Simulation summary

With PBE+D3(BJ), we obtain for ordered Hf0.25Zr0.75Se2 in P-3m1, #164 (+0.8% (0001) biaxial strain) (remark: without LO-TO splitting) a highest optical phonon frequency at Γ of 251 cm⁻¹.
Calculations on Pb2 W1 in P6_222, #180 (at the lattice parameters of WSn2) with DFT-PBE (remark: without LO-TO splitting) yield a highest optical phonon frequency at Γ of 176 cm⁻¹.
Calculations on Ge1 S1 in R3m, #160 with DFT (r2SCAN) (remark: doubtful: it relaxed to a cell whose proportions differ from the given one's by over 8%; without LO-TO splitting) yield a highest optical phonon frequency at Γ of 269 cm⁻¹.
Calculations on wurtzite Si0.5Ge0.5 in P6_3mc, #186 (under uniaxial strain of -1.5% in the [1-100] direction) with PW91 (remark: without LO-TO splitting) yield a highest optical phonon frequency at Γ of 405 cm⁻¹. Experiment gives Si0.5Ge0.5 (diamond-type random alloy, Fd-3m) a highest zone-centre phonon of 490 cm⁻¹ (film, 300 K, Raman scattering).